- L12 VRh₃, uniaxially strained by -1.5% along [111]: MACE-MPA-0 (machine-learned potential) lowest optical-branch frequency at the BZ center (negative for an imaginary mode) 125.5 cm^-1
- LaIn₂Al₂ in I4/mmm: vdW-DF3-opt2 DOS near E_F (about ±0.2 eV) 0.511 states/eV per atom
- SrGe₃Si in I4mm: LAK formation enthalpy 0.01 eV atom⁻¹
- La2BiO2 in I4/mmm, -0.8% biaxial strain in the (001) plane: SevenNet-l3i5 (machine-learned potential) (remark: without LO-TO splitting) ω_max(Γ) 415 cm^-1
- Cu2CdSiSeTe3 in Cm, -2% uniaxial strain along [100]: r2SCAN+SOC strain energy E_s 2.211 meV per atom, longitudinal stress in uniaxial tension (+) or compression (−) -1.336 GPa
- Pb4CdTe5 in I4/m: HSE06 calculated E_gap 0.45 eV
- rock-salt SrO in Fm-3m, +3.6% shear strain between [001] and [110]: r2SCAN (remark: without LO-TO splitting) ω_max(Γ) 218 cm^-1 [experimental value: unstrained SrO (Fm-3m): highest zone-centre phonon = 224 cm⁻¹]
- TaMoW2 in Fm-3m: mBEEF volume per atom 15.8 Å³/atom
- Cd₂PbZnSe₄ in I4̄2m: PBEsol elastic stiffness coefficient c33 50.23 GPa, elastic stiffness coefficient c44 9.93 GPa, largest normal-mode wavenumber at the simulation cell's Brillouin-zone center 202.3 cm^-1, Poisson's ratio (Hill) 0.427, polycrystalline longitudinal sound velocity 3.154 km s⁻¹, transverse elastic wave velocity in the polycrystal 1.127 km s⁻¹
- Ta₂Rh₂In in I4/mmm: HSE06 DOS near E_F (about ±0.2 eV) 0.419 states/eV per atom
- LaAg₅ in F4̄3m: vdW-DF-cx volume per atom 19.8 Å³/atom
- Y₃InN in Pm3̄m: PBEsol (remark: without LO-TO splitting) ω_max(Γ) 418 cm^-1
- In₄Sn in C2/m, +1.5% (001) biaxial strain: rev-vdW-DF2 volume per atom 27.5 Å³/atom
- WPtAu in I4mm: HSEsol DOS near E_F (about ±0.2 eV) 0.400 states/eV per atom, mean Fermi velocity ⟨v_F⟩ 6.871 10⁵ m/s
- cubic BAs in F-43m: AFQMC bulk modulus 144 GPa [experimental value: bulk modulus = 148 GPa (zinc blende)]
- Hf₂ZrTi₃N₆ in C2/m, uniaxially strained by -0.8% along [100]: PET-MAD-S 1.6 (machine-learned potential) (remark: without LO-TO splitting) ω_max(Γ) 555 cm^-1
- Ag₂Ga₂GeO₆ in C2/m, at p = 3 GPa: HSE06 calculated minimum direct band gap 2.571 eV
- BaHgAsH in P4/nmm: PBEsol elastic stiffness coefficient c33 37.99 GPa, elastic stiffness coefficient c44 20.79 GPa, Poisson's ratio (Hill) 0.305, polycrystalline longitudinal sound velocity 2.874 km s⁻¹, transverse elastic wave velocity in the polycrystal 1.524 km s⁻¹, Debye temperature (elastic) 182.0 K
- B2PN in Amm2: LDA volume per atom 11.9 Å³/atom
- VRhCo₄ in F4̄3m: PBEsol (remark: doubtful) bulk modulus 228 GPa
- NbSe₂I₂ in C2/m: rVV10 (remark: without LO-TO splitting) ω_max(Γ) 313 cm^-1
- PtAl₆Si₂ in P6̄2m: MACE-MPA-0 (machine-learned potential) bulk modulus 99 GPa
- moncheite (PtTe₂), -2.4% (0001) biaxial strain: r2SCAN (remark: doubtful) volume per atom 26.9 Å³/atom [experimental value: unstrained PtTe2 (P-3m1): volume = 24.43 Å³/atom (diffraction)]
- Cs₆OSe₂ in P3̄m1: PBEsol static relative permittivity 16.6